Calculated properties

* YMn2Sb2 (P-3m1): PBE (remark: doubtful: it includes the strain energy of another functional's geometry) formation energy -0.29 eV/atom
* face-centered cubic Au: PBEsol density 19.24 g/cm³, mean distance to the nearest neighbour 2.886 Å, lattice constant a 4.081 Å, mean distance from the Au site to its 12 nearest neighbours 2.886 Å [experimental value: density 19.32 g/cm³ (ccp, 293 K), a = 4.078 Å (fcc, 298 K)]
* TaHfCSi (P4/mmm): MACE-MPA-0 (machine-learned potential) volume 14.8 Å³/atom
* C36 Co₂Ti (P6₃/mmc), +2% uniaxial strain along [0001]: PBEsol calculated band gap 0.00 eV